Calculated properties

[MACE-MPA-0 (machine-learned potential)] sodium metaantimonate (space group P4/mbm, tetragonal): Hill-averaged shear modulus GH = 95.52 GPa, VRH Young's modulus = 232.6 GPa, total-energy difference E − E_Pnma = 24.00 meV/atom, VRH Poisson's ratio = 0.217, aggregate compressional wave velocity VP = 7.024 km s⁻¹, polycrystalline shear wave velocity = 4.222 km s⁻¹
[PET-OMAD-S (machine-learned potential)] AgCu11Al4 (space group P-4m2, tetragonal): Hill-averaged shear modulus GH = 47.80 GPa, VRH Young's modulus = 127.9 GPa, stiffness matrix element C11 = 156.3 GPa, stiffness matrix element C12 = 119.0 GPa, stiffness matrix element C13 = 117.5 GPa, stiffness matrix element C33 = 161.7 GPa
[MACE-MPA-0+D3(BJ) (machine-learned potential)] ordered Mo0.75W0.25S2 (space group Imm2, orthorhombic): Hill-averaged shear modulus GH = 42.74 GPa, VRH Young's modulus = 107.5 GPa, VRH Poisson's ratio = 0.257
[PET-OMat-S (machine-learned potential)] VSiC2 (space group P6_3mc, hexagonal): Hill-averaged shear modulus GH = 84.07 GPa, VRH Young's modulus = 220.3 GPa, stiffness matrix element C11 = 340.8 GPa, stiffness matrix element C12 = 123.9 GPa, stiffness matrix element C13 = 109.3 GPa, stiffness matrix element C33 = 377.0 GPa
[PET-MAD-S 1.6 (machine-learned potential)] ordered AlAs0.5P0.5 (space group P2_1/m, monoclinic): Hill-averaged shear modulus GH = 38.70 GPa, VRH Young's modulus = 98.68 GPa, VRH Poisson's ratio = 0.275, Vickers hardness (empirical model) = 5.844 GPa, aggregate compressional wave velocity VP = 6.494 km s⁻¹, polycrystalline shear wave velocity = 3.619 km s⁻¹
[PET-OMat-S (machine-learned potential)] WMo6CrN8 (space group Pm, monoclinic): Hill-averaged shear modulus GH = 192.2 GPa, VRH Young's modulus = 486.6 GPa
[MACE-MPA-0 (machine-learned potential)] CdZnHf2O6 (space group R3, rhombohedral): Hill-averaged shear modulus GH = 35.10 GPa, VRH Young's modulus = 97.26 GPa, stiffness matrix element C11 = 259.1 GPa, stiffness matrix element C12 = 136.0 GPa, stiffness matrix element C13 = 80.16 GPa, stiffness matrix element C33 = 194.3 GPa
[PET-OMat-S (machine-learned potential)] Hg3Zn3TeS2Se3 (space group P31m, trigonal): Hill-averaged shear modulus GH = 19.56 GPa, VRH Young's modulus = 51.67 GPa, stiffness matrix element C11 = 72.65 GPa, stiffness matrix element C12 = 37.55 GPa, stiffness matrix element C13 = 29.10 GPa, stiffness matrix element C33 = 97.30 GPa
[SevenNet-0 (machine-learned potential)] GeSi4C4Sn (space group R3m, rhombohedral): Hill-averaged shear modulus GH = 64.83 GPa, VRH Young's modulus = 169.6 GPa, stiffness matrix element C11 = 248.0 GPa, stiffness matrix element C12 = 97.90 GPa, stiffness matrix element C13 = 94.69 GPa, stiffness matrix element C33 = 255.0 GPa
[vdW-DF-C09] cotunnite-type strontium dihydride (space group Pnma, orthorhombic): Hill-averaged shear modulus GH = 27.00 GPa, VRH Young's modulus = 65.96 GPa, VRH Poisson's ratio = 0.222, aggregate compressional wave velocity VP = 4.686 km s⁻¹, polycrystalline shear wave velocity = 2.803 km s⁻¹
[PET-OMat-S (machine-learned potential)] BaSrHf2Pd4Bi4 (space group R3m, rhombohedral): Hill-averaged shear modulus GH = 25.53 GPa, VRH Young's modulus = 66.57 GPa, stiffness matrix element C11 = 108.6 GPa, stiffness matrix element C12 = 47.30 GPa, stiffness matrix element C13 = 35.57 GPa, stiffness matrix element C33 = 70.90 GPa
[rigid-ion Morse (force field)] argutite (germanium(IV) oxide): Hill-averaged shear modulus GH = 164.3 GPa, VRH Young's modulus = 412.6 GPa, stiffness matrix element C11 = 435.2 GPa, stiffness matrix element C12 = 184.1 GPa, stiffness matrix element C13 = 184.5 GPa, stiffness matrix element C33 = 576.9 GPa [measured: shear modulus = 150 GPa (tetragonal), Young's modulus = 378 GPa (tetragonal), C11 = 337.2 GPa (single crystal, ultrasonics), C12 = 188.2 GPa (single crystal, ultrasonics), C13 = 187.4 GPa (single crystal, ultrasonics), C33 = 599.4 GPa (rutile structure, 298 K)]